BiPd (Cmc21) by SCAN (remark: doubtful: it includes the strain energy of another functional's geometry) -> formation energy -0.22 eV/atom
Cu$_2$In$_2$Se$_3$S (C2), +0.8% uniaxial strain along [010] by GGA-PBE -> lattice constant a 12.96 Å, lattice constant b 5.831 Å, lattice constant c 5.772 Å, density 5.317 g/cm³, mean distance to the nearest neighbour 2.417 Å, shortest distance from Cu to its first shell of neighbours 2.291 Å
ordered HgSe$_{0.5}$Te$_{0.5}$ (R3m) by PET-OMat-S (machine-learned potential) -> volume 33.9 Å³/atom
ST12 carbon by non-SCC DFTB (tight binding) -> energy relative to the diamond structure 1055 meV/atom
CoFe$_3$B$_2$ (Fmm2) by GGA-PBEsol -> density of states within about 0.2 eV of the Fermi level 0.734 states/eV per atom, spin polarisation near the Fermi level -19.79 %, largest spin moment on one atom 2.033 μB
Ti$_4$MoN$_5$ (R-3m) by PET-OMat-S (machine-learned potential) -> shear modulus (Hill average) 133.0 GPa, Young's modulus (Hill average) 345.2 GPa, elastic constant C11 447.7 GPa, elastic constant C12 175.2 GPa, elastic constant C13 224.0 GPa, elastic constant C33 422.1 GPa
ordered Hf$_{0.25}$Ti$_{0.75}$O$_2$ (Cm) by GLLB-SC -> electron effective mass 0.91 m_e
PbGe$_4$Se$_3$Te$_2$ (R3m), -1.2% biaxial strain in the (0001) plane by r²SCAN -> electron effective mass 0.23 m_e
SnSSe (P2/m), +3% uniaxial strain along [001] by PBE+D3 -> energy relative to the unstrained cell 6.509 meV/atom, uniaxial stress, positive in tension 2.763 GPa
WMoO6 (P4cc), +0.5% biaxial strain in the (001) plane by GGA-PBE (remark: doubtful: the result may have an error that comes from the set-up or the analysis) -> electron effective mass 0.23 m_e
NiAl (nickel monoaluminide) (R-3m), +0.8% biaxial strain in the (0001) plane by EAM (force field) -> volume 12.4 Å³/atom [experimental value: unstrained NiAl (Pm-3m): volume 11.96 Å³/atom (diffraction)]
KSbO3 (Pnma), +2.4% biaxial strain in the (100) plane, other dimensions held by PET-OMAD-S (machine-learned potential) (remark: doubtful) -> energy relative to the unstrained cell 14.78 meV/atom, mean in-plane stress, positive in tension 7.271 GPa
Cl6 Cs2 Na1 Sb1 (P4/mmm), P4/mmm order with 67% unlike pairs by GGA-PBEsol -> energy relative to the Fm-3m order 30.88 meV/atom
Pb3ZrTi2O9 (P4mm) by LDA -> calculated smallest direct gap 1.969 eV
InB$_2$N$_2$Sb (Cm) by rVV10 -> density 3.799 g/cm³, mean distance to the nearest neighbour 1.636 Å, lattice constant a 7.202 Å, lattice constant b 7.598 Å, lattice constant c 5.054 Å, β of the conventional cell 115.2 °
InAu$_2$Sb$_3$ (Imm2) by TPSS (remark: doubtful: it includes the strain energy of another functional's geometry) -> formation energy 0.07 eV/atom
Ga$_4$Al$_2$N$_5$Sb (Pm) by PET-MAD-S 1.6 (machine-learned potential) -> volume 13.3 Å³/atom
CaMgBiF (P4/nmm) by HSEsol -> calculated smallest direct gap 1.295 eV
rocksalt hafnium nitride (Fm-3m), -3% biaxial strain in the (001) plane by GGA-PBE -> volume 11.2 Å³/atom [experimental value: unstrained HfN (Fm-3m): volume 11.53 Å³/atom (diffraction)]
GeSi$_4$C (Imm2) by LDA -> volume 16.7 Å³/atom
Cu$_2$CN$_2$ (I4/mmm), -1.5% biaxial strain in the (100) plane by GGA-PBEsol (remark: doubtful) -> lowest optical phonon at the zone centre (negative if imaginary) 43.27 cm⁻¹
ordered W$_{0.5}$Mo$_{0.5}$Se$_2$ (P-3m1) by PET-OMat-S (machine-learned potential) (remark: doubtful: it includes the strain energy of another functional's geometry) -> formation energy -0.60 eV/atom
nickeline (nickel arsenide) by GGA-PBE -> lowest optical phonon at the zone centre (negative if imaginary) 109.2 cm⁻¹
ScTeCl, free-standing 2D crystal, on the lattice of GaTeCl by HSE06 -> calculated smallest direct gap 2.921 eV
ordered AlP$_{0.5}$As$_{0.5}$ (P2$_1$3) by PET-OMAD-S (machine-learned potential) (remark: without LO-TO splitting) -> highest zone-center phonon 412 cm-1
Nb2PAs (P-6m2) by RPBE -> density of states within about 0.2 eV of the Fermi level 0.413 states/eV per atom, mean Fermi velocity 3.040 10⁵ m/s
ordered W$_{0.5}$Mo$_{0.5}$Si$_2$ (P2), +1.5% uniaxial strain along [100] by GGA-PBEsol -> calculated band gap 0.00 eV
W$_3$Mo$_3$PtAg (Pmmm) by LDA -> density of states within about 0.2 eV of the Fermi level 0.652 states/eV per atom
Si$_2$N$_2$O (disilicon dinitride oxide) (Cmc2$_1$), -0.5% uniaxial strain along [001] by PBEsol+D3 -> calculated smallest direct gap 4.889 eV
KTiPCl (R3m), -3% uniaxial strain along [0001] by GGA-PBEsol -> volume 21.5 Å³/atom
2H-CuGaO2 (P63/mmc), -1.5% biaxial strain in the (0001) plane by WC -> lowest optical phonon at the zone centre (negative if imaginary) 43.74 cm⁻¹
RbAgF$_3$ (Pm-3m), -0.5% uniaxial strain along [111] by r²SCAN -> volume 16.4 Å³/atom [experimental value: unstrained RbAgF3 (I4/mcm): volume 16.94 Å³/atom (diffraction)]